Calculated properties

optB86b-vdW gives LiPd5As (lithium palladium arsenide) (P4/mmm) a theoretical band-gap energy of 0.00 eV.
vdW-DF3-opt1 gives NiAs-type AlAs (P6_3/mmc) a density of electronic states g(E) within roughly 0.2 eV on either side of the Fermi level of 0.212 states/eV per atom and a mean carrier speed at the Fermi energy of 6.111 10⁵ m/s.
AM05 predicts that SiC (P3m1) (uniaxial [11-20] strain of -1.5%) has a theoretical band-gap energy of 1.47 eV. Measurements on unstrained SiC (8-layer polytype, P63mc) find a band gap of 2.8 eV (optical).
r2SCAN+D3(BJ)-ATM gives Zn3SSeTe (Cm) (remark: without LO-TO splitting) a top zone-centre optical mode of 306 1/cm.
GGA-PBEsol predicts that Lu2Mg (P63/mmc) (on the lattice of Lu2In) has a density of electronic states g(E) within roughly 0.2 eV on either side of the Fermi level of 1.190 states/eV per atom, a Drude ħω_p (rms average over x, y and z) of 2.739 eV, a ħω_p,ab of 2.734 eV, a ħω_p,c of 2.747 eV, a ρ × λ (directional average) of 18.35 10⁻¹⁶ Ω m² and an in-plane ρλ product of 18.53 10⁻¹⁶ Ω m².
HSE predicts that K2Li2PbO4 (potassium lithium lead oxide) (C2/m) has a heat of formation of -1.43 eV atom⁻¹.
SevenNet-0 (machine-learned potential) gives BaPbSn2F8 (barium lead tin fluoride) (Imm2) a heat of formation of -2.67 eV atom⁻¹.
PBEsol on HSE06 bands + spin-orbit coupling predicts that MgZnS2 (magnesium zinc sulfide) (R3m) (remark: doubtful) has a mean mobility of electrons over crystal directions at room temperature of 316.5 cm²/Vs, an electron mobility perpendicular to the c axis at room temperature of 328.9 cm²/Vs, an electron mobility (∥ c, 300 K) of 291.6 cm²/Vs, an average electron mobility in the strained plane at room temperature of 328.9 cm²/Vs, an electron mobility μe normal to the strain plane at room temperature of 291.6 cm²/Vs and a μp at room temperature (isotropic average) of 20.92 cm²/Vs.